Compound	Space group	System	Functional	Remark	Result	expt.
ilmenite-type TlSbO₃	R-3, No. 148	-	r²SCAN+rVV10	-	mass per unit volume 7.21 g/cm3; energy above the convex hull of competing phases -82 meV/atom; E_coh per atom 4.17 eV atom⁻¹	-
LaYO₄	Cm, No. 8	temperature: 300	Boltzmann equation in the hybrid HSE06	-	HSE06-BTE ⟨κ_l⟩ at 300 K 7.38 W/(m K); phonon thermal conductivity κ_ph in the direction where it is lowest, from the Boltzmann equation with HSE06 at 300 K 5.99 W/(m K); lattice thermal conductivity anisotropy ratio κ_max/κ_min at 300 K (BTE, HSE06) 1.38; HSE06 mean relative line width of the phonon modes at 300 K from the Peierls-Boltzmann equation 2.14 %; ratio of coherences' conductivity κ_C to total lattice thermal conductivity at 300 K (Boltzmann equation, HSE06) 2.71 %	-
SnPb₂SrTe₄	R-3m, No. 166	temperature: 900, bands: hse06, carriers: holes, doping: 19	strained cells' levels (r²SCAN, without spin-orbit coupling)	-	hole deformation potential 3.3 eV	-
CoLa₂O₄	P4₂/ncm, No. 138	-	DFT-r2SCAN	-	mass per unit volume 6.89 g/cm3; energy above the convex hull of competing phases 28 meV/atom; E_coh per atom 6.37 eV atom⁻¹	-
Pr₄O₈PCl	Pmn2₁, No. 31	-	DFT-HSE06	4f levels left out	computed min. direct gap 6.17 eV	-
Ga₂Se₅	C2/m, No. 12	-	HSE06 with spin-orbit coupling where it matters, at 300 K	-	hole density-of-states effective mass (HSE06) 1.51 m₀	-
WMgYLiO₆	P2₁, No. 4	-	DFT-HSE06	-	computed band gap 5.15 eV	-
Fe₄Ge	I4/m, No. 87	-	DFT-r2SCAN	-	bulk modulus 154 GPa	-
Al₂TeSe	P-6m2, No. 187	-	r²SCAN+rVV10	-	net magnetization 0.00 μB/atom	-
Y3N2	R-3m	-	r²SCAN+rVV10	-	mass per unit volume 5.34 g/cm3; energy above the convex hull of competing phases 32 meV/atom; E_coh per atom 6.12 eV atom⁻¹; DOS at the Fermi level 0.39 per eV per atom	-
Ti3CO3	P21/m	-	DFT-r2SCAN	-	net magnetization 0.00 μB/atom	-
Ga₄AsP₃	P-43m, No. 215	-	DFT-r2SCAN	-	lattice thermal conductivity along the a axis at 300 K from the Boltzmann transport equation with r2SCAN 50.47 W/(m K); b-axis lattice thermal conductivity at 300 K from the Boltzmann transport equation with r2SCAN 50.47 W/(m K); c-axis lattice thermal conductivity at 300 K from the Boltzmann transport equation with r2SCAN 50.47 W/(m K); phonon mean free path at 50% cumulative lattice thermal conductivity at 300 K (BTE, r2SCAN) 372.1 nm; r2SCAN-BTE orientationally averaged lattice thermal conductivity at 300 K in the isotopically pure limit 52.54 W/(m K); r2SCAN BTE 4ph share of heat-carrying phonon scattering at T = 300 K 9.2 %	-
SnZr₃O₈	P2, No. 3	-	DFT-PBEsol	-	net magnetization 0.00 μB/atom	-
Cu2CdSnSeS3	Cm	-	DFT-r2SCAN	-	mass per unit volume 5.04 g/cm3; energy above the convex hull of competing phases 17 meV/atom; E_coh per atom 3.44 eV atom⁻¹	-
Cu₄Pr₂CaP₄	C2/m, No. 12	-	DFT-r2SCAN	-	energy width of the hyperbolic regime 0.00 eV; chroma C* 6; L* value 71; CIELAB a* 4; colour coordinate b* 5; integrated solar absorptance A_sol of an optically flat surface 57 %	-
Ti₄Fe₆O₁₅	P-1, No. 2	-	harmonic phonons (r²SCAN+U, with PBEsol+U's Born charges)	-	lowest ω_opt(Γ) (r2SCAN+U, < 0 if imaginary) 108 cm^-1; r²SCAN+U mean phonon frequency ⟨ω⟩ 359.5 cm^-1; zero-point vibrational energy (ZPVE) calculated with r2SCAN+U 66.9 meV/atom; maximum phonon frequency (r2SCAN+U) 736 cm^-1	-
CdAl4Sb4S	Cm	-	r²SCAN+rVV10 with the gap of HSE06, with independent particles	-	film k at 633 nm 0.01; optical constant n of the film at a wavelength of 633 nm 3.46	-
CsCl-type MgLi	-	-	r²SCAN+rVV10	-	bulk modulus 27 GPa	-
Zn₄TeSe₃	P-43m, No. 215	-	r²SCAN+rVV10	-	lattice thermal conductivity along the most conductive direction at 300 K (BTE, r2SCAN) 13.95 W/(m K)	-
SnGa₄Sb₂Te	I-42m, No. 121	-	QSGW	-	computed band gap 0.81 eV	-
Mn4FeGe3	P-31m	-	DFT-r2SCAN	-	net magnetization 1.88 μB/atom	Mn0.8Fe0.2Ge0.6 (alloy, P63/mcm): saturation moment per atom = 1.312 μB (Sucksmith balance)
Ho3Pt4Al7	C2/m	-	DFT-r2SCAN	4f moments left out	net magnetization 0.00 μB/atom	-
Co₃Mg₂O₈	P-1, No. 2	-	r²SCAN+U	-	Λ_50 (r2SCAN+U phonon BTE, 300 K) 56.5 nm; r2SCAN+U BTE 4ph share of heat-carrying phonon scattering at T = 300 K 4.0 %	-
Zn₅AuPt₆(100) surface	Immm, No. 71	-	DFT-r2SCAN	-	surface energy 1.70 J/m²	-
Sn₃Hg₃La₂	Pmmm, No. 47	-	DFT-r2SCAN	-	bulk modulus 57 GPa	-
RuNi₈	I4/mmm, No. 139	-	r²SCAN+rVV10	-	net magnetization 0.86 μB/atom	-
HfCa₄N₄	P-1, No. 2	-	Boltzmann equation in r²SCAN	-	ratio of coherence conductivity κ_c to total lattice thermal conductivity κ_L at 300 K (BTE with the r2SCAN functional) 5.54 %; ratio of largest to smallest principal lattice thermal conductivity at 300 K from the phonon Boltzmann equation at the r²SCAN level 1.31; lowest directional κ_L at 300 K (r2SCAN, phonon BTE) 5.89 W/(m K); mean relative phonon linewidth at 300 K (BTE, r2SCAN) 1.71 %; isotropic average of the lattice thermal conductivity tensor at 300 K (Boltzmann transport, r2SCAN meta-GGA) 6.85 W/(m K); r2SCAN orientationally averaged lattice thermal conductivity κ_lat for 20 nm grains at 300 K 2.58 W/(m K)	-
Bi₃SrBa₄O₁₂(100) surface	Im-3m, No. 229	-	DFT-r2SCAN	-	surface energy 0.68 J/m²	-
kotoite-type nickel orthoborate	-	-	DFT-r2SCAN	-	formation energy -1.81 eV atom⁻¹	-
Ti2GeN	P63/mmc	-	DFT-r2SCAN	-	formation energy -1.30 eV atom⁻¹	-
Cs₂GeF₆ (cesium hexafluorogermanate)	Fm-3m, No. 225	-	DFT-r2SCAN	-	average volume per atom 20.1 Å3/atom	volume = 20.18 Å³/atom (diffraction)
CdHg₂MgSe₄	I-42m, No. 121	-	r²SCAN+rVV10	-	average volume per atom 28.1 Å3/atom	-